Calculated properties

[HSE03] ZnMgSi2O6 (R3), vanadium substituting for Si (site 1 of 2), 7.14% V doping (remark: doubtful): calculated largest spacing between adjacent energy levels near the Fermi level = 2.988 eV
[CHGNet 0.3.0 (machine-learned potential)] hcp Cu (P63/mmc), (0001) surface, 8.2 Å film: surface energy σ = 0.84 J/m^2 [measured: Cu (Fm-3m): mean surface energy 1.67 J/m²]
[DFT (PBEsol)] ZnHg2SeTe2 (Imm2): bulk modulus B = 48 GPa
[r²SCAN+D3(BJ)-ATM] SnGe3 (P-3m1), In substituting for Ge (site 2 of 3), 1 out of 24 (remark: doubtful): total magnetic moment per cell = 0.132 μB, maximum site-projected spin moment = 0.009 μB
[LDA+SOC] 1T-tantalum disulfide, two-dimensional (2D) nanosheet, 1 ML: density of states N(E) averaged over approximately EF ± 0.2 eV = 0.521 states/eV per atom
[DFT (PBE)] LiMnAsO4 (lithium manganese arsenate) (I-4): arithmetic mean of the Voigt and Reuss shear moduli = 17.46 GPa, VRH Young's modulus = 46.95 GPa, c11 = 65.36 GPa, c12 = 39.00 GPa, c13 = 45.44 GPa, c33 = 63.48 GPa
[revPBE+D3(BJ)] B3 aluminum phosphide(1 1 0), 3.9 Å thick film: IP = 5.99 eV
[DFT (PBEsol)] Ti4CdAlC2 (P-6m2): density of states N(E) averaged over approximately EF ± 0.4 eV = 0.537 states/eV per atom
[DFT (PBEsol)] SnTiCaSrO6 (Pmmm) (remark: doubtful: it includes the strain energy of another functional's geometry): ΔE_mix vs. P4/mmm Sr2TiSnO6 and P4/mmm Ca2TiSnO6 = 0.865 meV per atom
[revPBE+U] NiMgO2 (R-3m), neutral Ni vacancy, 28 atoms/cell: total magnetic moment per cell = 10 μB, maximum site-projected spin moment = 1.726 μB
[EAM (force field)] Al8TiTa(1 1 0) (P2/m), 5.1 Å thick film: surface energy σ = 1.09 J/m^2
[DFT-LDA] alpha-cristobalite germanium dioxide(0 0 1) (P41212), 5.5 Å thick film: surface energy σ = 1.82 J/m^2
[DFT-LDA] beta-silicon nitride(0001) (P63/m), 5.8 Å thick film: EA = 4.04 eV [measured: Si3N4 (amorphous): electron affinity 2 eV]
[SevenNet-l3i5+D3(BJ) (machine-learned potential)] ZrHfPb2O6 (R3m), neutral Hf antisite on the Pb site (site 1 of 2), 30-atom supercell, elemental reference states: formation enthalpy = 0.01 eV
[rev-vdW-DF2] Ge3Si (P63mc): calculated band gap Eg = 0.20 eV
[DFT (PBEsol)] γ-MoC (P-6m2), (11-20) surface, 8.7 Å film: density of states N(E) averaged over approximately EF ± 0.2 eV = 0.451 states/eV per atom
[DFT (PBE)] Pd3Cs2Se4 (Fmmm): calculated band gap Eg = 1.03 eV
[DFT-LDA] NaSnP (P63mc), (11-20) surface, 7.7 Å film: EA = 2.90 eV
[PET-MAD-S 1.6 (machine-learned potential)] TiPtSi2 (Pmn21) (remark: without LO-TO splitting): highest optical phonon frequency at Γ = 378 cm⁻¹
[DFT-LDA] In (indium) (I4/mmm), (0 0 1)-oriented surface, 13.6 Å thick film: work function φ = 4.25 eV [measured: In (I4/mmm): work function 4.12 eV]
[PBE+D3(BJ)] SnTaSe4 (P2/m), two-dimensional (2D) nanosheet, 1 ML: energy of cleavage = 0.44 J/m^2
[rev-vdW-DF2] Sn2ZnNi (P-3m1), ε_biaxial = -2%, strain plane (0001): density of states N(E) averaged over approximately EF ± 0.4 eV = 0.405 states/eV per atom
[HSE06@PBE] AlInSb2(11-20) (R3m), 4.5 Å thick film: calculated band gap Eg = 1.76 eV
[DFT (PBE)] MnP-type NiSi (Pnma), (001) surface, 13.8 Å film (remark: doubtful: it includes the strain energy of another functional's geometry): surface energy σ = 1.95 J/m^2